Calculated properties

When hexagonal MgIrB(10-11) (P6_222) is calculated with DFT-r2SCAN, the surface formation energy is 1.81 J/m2.
We ran DFT-r2SCAN on wolframite nickel tungstate and found that its maximum on-site magnetic moment is 1.63 Bohr magnetons, its volume magnetization μ0M is 0.00 T and its magnetic energy difference ΔE = E_other − EFM (lowest-energy other order) is -16 meV per magnetic atom. Experiment gives NiWO4 (P2/c) an ordered moment of 2.25 μB (for Ni, by neutron diffraction, on a single crystal).
We ran the study of adsorption in HSE06 (starting from r2SCAN's structures) on trigonal V4Zn2C3(0001) (P-3m1) and found that its energy of adsorption of CO from the Heyd–Scuseria–Ernzerhof (HSE06) functional is -0.31 eV.
We ran r2SCAN+rVV10 on the (331) surface of cubic BAs (F-43m) (remark: may be polar) and found that its surface formation energy is 2.11 J/m2.
When Ca3CdZnAs2S2 (P21/m) is calculated with r2SCAN+rVV10, the net magnetic moment μ is 0.00 μ_B/atom.
We ran r2SCAN+rVV10 with independent particles and G0W0's gap on orthorhombic aluminum antimonate (Pna2_1) (gap: G0W0, wavelength: 589, thickness: 500) and found that its polarization anisotropy of the absorption onset is 0.40 eV, its abs. coeff. (589 nm) is 0.00 per μm, its theoretical maximum solar cell efficiency for a film 500 nm thick is 0.0 %, its electronic contribution to the relative permittivity at the independent-particle level is 3.38 and its Abbe value is 58.7.
When KTe2 (I4/mcm) is calculated with a learned potential, on a structure that the potential relaxed and DFT didn't, the volume of the MLFF-optimized structure without DFT optimization is 35.60 Å³ per atom, the formation energy from a machine-learning potential on its own relaxed structure without DFT relaxation is -0.615 eV atom⁻¹ and the MLIP energy above competing phases (MLIP-relaxed structure, no DFT relaxation) is 71 meV/atom.
We ran DFT-r2SCAN on tetragonal TaW6Ir (P4/nmm) and found that its incompressibility is 296 GPa.
We ran HSEsol on tetragonal GdAg8Hg16Ga7S32 (P-42m) and found that its ΔEf is -0.49 eV atom⁻¹.
When SnAs2O7 (C2) is calculated with DFT-r2SCAN, the ΔEf is -1.44 eV atom⁻¹.
We ran DFT-r2SCAN on trigonal Ti2PSe2 (P-3m1) and found that its net magnetic moment μ is 0.00 μ_B/atom.
We ran DFT-r2SCAN on monoclinic NaReN2 (P2_1/m) and found that its ΔEf is -0.27 eV atom⁻¹.
We ran DFT-r2SCAN on monoclinic Lu3NbO7 (Cm) and found that its computed band-gap energy is 3.34 eV. As measured, Lu3NbO7 (alloy, Fm-3m) has a band gap of 3.8 eV (absorption edge in optical transmission).
When orthorhombic Hf2Rh5Ga (Pbam) is calculated with DFT-r2SCAN, the ΔEf is -0.95 eV atom⁻¹.
When monoclinic Ga2Nb3O8(201) (Cm) is calculated with DFT-r2SCAN (remark: may be polar), the surface formation energy is 0.79 J/m2.
When orthorhombic Hf8N9 (Immm) is calculated with DFT-r2SCAN, the net magnetic moment μ is 0.00 μ_B/atom.
We ran r2SCAN+rVV10 on rhombohedral Nb(SeO3)F3 (R-3) and found that its net magnetic moment μ is 0.00 μ_B/atom.
When monoclinic aluminum titanate (Cc) is calculated with DFT-HSE06, the computed band-gap energy is 4.89 eV.
When tetragonal Ti4W8Au3 (I4/mmm) is calculated with DFT-PBEsol, the incompressibility is 233 GPa.
When trigonal Ga2HfSe2S2 (P-3m1) is calculated with DFT-r2SCAN, the cell volume per atom is 24.7 Å³ per atom.
We ran DFT-r2SCAN on cubic Na4Pt7Ga6 (Im-3m) and found that its net magnetic moment μ is 0.00 μ_B/atom.
When CaMg2AsP (P21/m) is calculated with DFT-r2SCAN, the cell volume per atom is 22.3 Å³ per atom.
When cubic RhInSn (F-43m) is calculated with DFT-PBEsol, the mass density is 8.99 g/cm³ and the DOS(EF) is 0.53 per eV per atom.
We ran r2SCAN+D4 on HfMo6S14Br6Cl6 (R-3m) and found that its cell volume per atom is 25.6 Å³ per atom.
We ran DFT-HSE06 on monoclinic Pm2Zr2O7 (P2_1) (remark: 4f levels left out) and found that its computed Eg (direct) is 5.55 eV.
We ran DFT-r2SCAN on orthorhombic MgPt3O6(021) (Cmmm) and found that its surface formation energy is 1.36 J/m2.
We ran DFT-r2SCAN on Mg4SnTaN6 (C2) and found that its cell volume per atom is 10.7 Å³ per atom.
When tetragonal VMo7PdAu3 (P4_2mc) is calculated with DFT-r2SCAN (remark: the magnetic order is undecided), the net magnetic moment μ is 0.00 μ_B/atom.
When trigonal Mg2CdO3 (P-3m1) is calculated with r2SCAN+rVV10, the mass density is 5.55 g/cm³, the formation energy with respect to competing phases is 55 meV/atom and the cohesive energy (E_coh) is 4.65 eV atom⁻¹.
We ran r2SCAN+rVV10 on hexagonal HgHf2GeTe2 (P6_3/mmc) and found that its net magnetic moment μ is 0.00 μ_B/atom.
We ran DFT-r2SCAN on the (100) surface of Si3As2H6 (I-43m) and found that its surface formation energy is 0.02 J/m2.
We ran r2SCAN+rVV10 on orthorhombic KBa5SiAsO2 (Pmn2_1) and found that its ΔEf is -1.57 eV atom⁻¹.